Simulation summary

monoclinic Si6 Ta1 W2 (C2/m); PET-OMat-S (machine-learned potential); energy of formation: -0.35 eV/atom
trigonal Ge3 Si2 Sn1 (P3m1); GGA-PBE; energy of formation: 0.08 eV/atom
trigonal B3 Ga1 N3 P1 (P3m1); PET-OMAD-S+D3(BJ) (machine-learned potential); energy of formation: 0.04 eV/atom
hexagonal Nb1 S8 W3 (P-6m2); rev-vdW-DF2; energy of formation: -1.02 eV/atom
trigonal B1 Bi4 Ga1 In2 (P3m1); GGA-PBE; energy of formation: 0.37 eV/atom
tetragonal ordered In0.5Ga0.5Te (P4/mmm); GGA-PBEsol; energy of formation: -0.23 eV/atom
cubic lead(II) zirconate, initial space group: Pm-3m; GGA-PBE; energy of formation: -2.44 eV/atom
trigonal Ag1 I2 Rb1 (P-3m1); GGA-PBE; energy of formation: -0.89 eV/atom
rhombohedral Co2 Cr15 Tm2 (R-3m); GGA-PBE; energy of formation: 0.23 eV/atom
RuWCN (P-6m2); LAK (remark: doubtful: it includes the strain energy of another functional's geometry); energy of formation: 0.40 eV/atom
monoclinic ordered SnS0.25Se0.25Te0.5 (Pm); rVV10; energy of formation: -0.39 eV/atom
monoclinic As3 F3 Ga4 (C2); GGA-PBE; energy of formation: -1.01 eV/atom
trigonal hafnium(IV) silicate (P-3m1); r²SCAN (remark: doubtful: it includes the strain energy of another functional's geometry); energy of formation: -3.13 eV/atom; vs experiment: HfSiO4 (hafnon (zircon structure), I41/amd): formation enthalpy -2050.6 kJ/mol (298 K, drop solution calorimetry)
monoclinic Ca2 Cr3 Mn1 O9 (P21/m); PBE+U; energy of formation: -2.40 eV/atom
tetragonal I6 K2 Sn1 (P4/mnc); MACE-MPA-0 (machine-learned potential); energy of formation: -1.01 eV/atom
gamma-Si3N4 (Fd-3m); GGA-PBE (remark: doubtful: it includes the strain energy of another functional's geometry); energy of formation: -0.85 eV/atom; vs experiment: formation enthalpy -776 kJ/mol (powder, oxide melt drop solution calorimetry)
rhombohedral Li1 S3 Sb1 (R3c); PBEsol+SOC (remark: doubtful: it includes the strain energy of another functional's geometry); energy of formation: -0.39 eV/atom
monoclinic ordered SnS0.4Se0.6 (C2/m); MACE-MPA-0 (machine-learned potential); energy of formation: -0.42 eV/atom
trigonal ordered AlAs0.75P0.25 (P3m1); AM05; energy of formation: -0.42 eV/atom
tetragonal ordered AlP0.6As0.4 (I-4m2); GGA-PBE (remark: doubtful: it includes the strain energy of another functional's geometry); energy of formation: -0.57 eV/atom
trigonal Al3 As1 P2 (P3m1); LDA; energy of formation: -0.58 eV/atom
tetragonal Ca1 O4 Sn2 Zn1 (P4mm); LDA (remark: doubtful: it includes the strain energy of another functional's geometry); energy of formation: -1.90 eV/atom
tetragonal Ba4 O12 Sn1 Zr3 (P4/mmm); GGA-PBEsol; energy of formation: -3.12 eV/atom
TaCu (R-3m); GGA-PBE; energy of formation: 0.27 eV/atom
Laves phase KBi2; revPBE+D3(BJ) (remark: doubtful: it includes the strain energy of another functional's geometry); energy of formation: -0.28 eV/atom
rhombohedral C7 Pb1 Si6 (R3m); revPBE (remark: doubtful: it includes the strain energy of another functional's geometry); energy of formation: 0.17 eV/atom
LiAgB2C2 (P-3m1); GGA-PBE; energy of formation: -0.01 eV/atom
orthorhombic N2 O1 Ti2 (Cmc21); LDA (remark: doubtful: it includes the strain energy of another functional's geometry); energy of formation: -2.03 eV/atom
cubic Ca4 Cl5 F3 (P-43m); GGA-PBEsol; energy of formation: -2.82 eV/atom
LaLuO3 (P3m1); SevenNet-l3i5 (machine-learned potential); energy of formation: -3.47 eV/atom
monoclinic Co2 Ir1 Ni1 Si4 (Pm); GGA-PBEsol; energy of formation: -0.65 eV/atom
WMo3S8 (Pmm2); PBE+D3(BJ); energy of formation: -0.99 eV/atom